DFT results

1. niccolite (AsNi), 5 GPa: MACE-MPA-0 (machine-learned potential) cell volume per atom 14 Å^3/atom [observed: AsNi (P63/mmc) at ambient pressure: volume = 14.07 Å³/atom (diffraction)]
2. C$_{7}$Si (space group No. 215), (001) biaxial strain, ε = +2.4%: PBEsol cell volume per atom 7 Å^3/atom
3. Na2TaNbO6 (space group R3), -1.5% biaxial strain in the (0001) plane: PET-OMat-S (machine-learned potential) cell volume per atom 13 Å^3/atom
4. ordered Sn$_{0.125}$Si$_{0.875}$ (space group No. 38): LDA cell volume per atom 21 Å^3/atom
5. Pd (space group Im-3m): PET-MAD-S 1.6 (machine-learned potential) cell volume per atom 15 Å^3/atom [observed: Pd (Fm-3m): volume = 14.75 Å³/atom (diffraction)]
6. Nb3VC2 (space group P3m1): PBEsol cell volume per atom 13 Å^3/atom
7. ordered In$_{0.5}$Al$_{0.5}$Sb (space group No. 115), uniaxially strained by +0.5% along [100]: PET-MAD-S 1.6 (machine-learned potential) cell volume per atom 32 Å^3/atom
8. cubic Laves phase Al$_{2}$Ca: PBEsol cell volume per atom 21 Å^3/atom [observed: volume = 21.49 Å³/atom (diffraction)]
9. N$_{3}$Ru$_{2}$Zr (space group No. 164): MACE-MPA-0 (machine-learned potential) cell volume per atom 13 Å^3/atom
10. matlockite (ClFPb) (space group No. 129): r2SCAN cell volume per atom 20 Å^3/atom [observed: volume = 20.31 Å³/atom (diffraction)]
11. CdHgSeTe (space group P3m1): PBE cell volume per atom 34 Å^3/atom
12. ZrPt6Si6 (space group P6/mmm): BLYP cell volume per atom 17 Å^3/atom
13. ClHg (space group No. 139): rev-vdW-DF2 cell volume per atom 28 Å^3/atom [observed: volume = 27.35 Å³/atom (diffraction)]
14. Bi$_{2}$ClO$_{4}$Pr (space group No. 123): PBEsol cell volume per atom 17 Å^3/atom [observed: volume = 17.28 Å³/atom (diffraction)]
15. BaSr2Ti3O9 (space group P4/mmm), -1.6% biaxial strain in the (001) plane: PET-OMat-S (machine-learned potential) cell volume per atom 12 Å^3/atom
16. Al$_{2}$C$_{2}$Cr$_{3}$Ti (space group No. 156): PET-OMAD-S (machine-learned potential) cell volume per atom 11 Å^3/atom